DFT results

* triclinic LiCaC2N (#1): DFT (r2SCAN) mean atomic volume 13 A^3/atom
* trigonal Mg2NBr (#164): DFT (r2SCAN) crystallographic density Dx 3.07 g/cm3, E_hull (compound itself excluded from the hull) 164 meV atom⁻¹, cohesive energy 3.44 eV/atom
* LaRhB (P213): DFT (r2SCAN) mean atomic volume 18 A^3/atom
* orthorhombic HfSe2S (#62): r²SCAN+rVV10 formation enthalpy -1.3 eV/atom
* tetragonal RbBa2Nb3O10 (rubidium barium niobium oxide) (#123): hybrid DFT (HSE06) computed direct band gap 3.23 eV
* tetragonal MnAlSi (manganese aluminum silicide) (#129): r²SCAN+rVV10 crystallographic density Dx 4.40 g/cm3, E_hull (compound itself excluded from the hull) 51 meV atom⁻¹, cohesive energy 4.30 eV/atom, total DOS at the Fermi energy 0.29 per eV per atom
* hexagonal BaCoO3 (barium cobalt oxide) (#194): DFT (r2SCAN) mean atomic volume 12 A^3/atom; vs expt.: BaCoO3 (P-6m2): volume 13.11 Å³/atom (diffraction)
* white tin (Sn), no spin: r²SCAN+rVV10 mean atomic volume 27 A^3/atom; vs expt.: Sn (I41/amd): volume 27.06 Å³/atom (298 K, diffraction)
* orthorhombic Al2(CN2)3 (#65): DFT (PBE) net magnetization 0.0 μ_B/atom
* rhombohedral ordered Mg0.5Cd0.5Po (#160): hybrid DFT (HSE06) computed bandgap 0.9 eV
* orthorhombic NaMgP (sodium magnesium phosphide) (#62): DFT (r2SCAN) crystallographic density Dx 2.17 g/cm3, cohesive energy 2.82 eV/atom
* tetragonal NaMnAs (sodium manganese arsenide) (#129): r²SCANh computed bandgap 1.7 eV
* tetragonal LuUO4 (lutetium uranium oxide) (#127): DFT (r2SCAN) crystallographic density Dx 10.59 g/cm3, E_hull (compound itself excluded from the hull) 13 meV atom⁻¹, cohesive energy 7.28 eV/atom
* hexagonal CsNbI3 (cesium niobium iodide) (#194): r²SCAN+rVV10 crystallographic density Dx 5.24 g/cm3, E_hull (compound itself excluded from the hull) 56 meV atom⁻¹, cohesive energy 3.42 eV/atom
* monoclinic Li4MoAs3 (lithium molybdenum arsenide) (#12): DFT (r2SCAN) mean atomic volume 21 A^3/atom
* cubic InCl (indium chloride) (#225): r²SCAN+rVV10 rigidity modulus 4 GPa, elastic modulus (E) 11 GPa